ThFe2H2 in P6/mmm, No. 191 | LDA | net moment: 0.46 μB per atom
cubic perovskite SrFeO3, ↑↓↑↓ spin stacking of (110) planes | PBE | net moment: 0.00 μB per atom [experiment: SrFeO3 (Pm-3m): saturation moment per atom 0.7 μB (in a saturating field, 4 K, pulsed-field magnetization along [111])]
L12 Pd3Fe in Pm-3m, No. 221 | PW91 | net moment: 1.06 μB per atom [experiment: saturation moment per atom 1.06 μB (Cu3Au type, 300 K)]
AgCuO4 in Imma, No. 74, +2% uniaxial deformation along [010] | LDA | net moment: 0.01 μB per atom
Lu3Fe3Ga8 in Immm, No. 71 | PBE | net moment: 0.43 μB per atom
AuMnSb in I-4m2, No. 119 | PBEsol | net moment: 0.00 μB per atom
RbMn2F5 in Imma, No. 74 | PBE+U | net moment: 0.00 μB per atom
Cs2Fe3TiF12 in C2/m, No. 12 | PBE+U | net moment: 0.22 μB per atom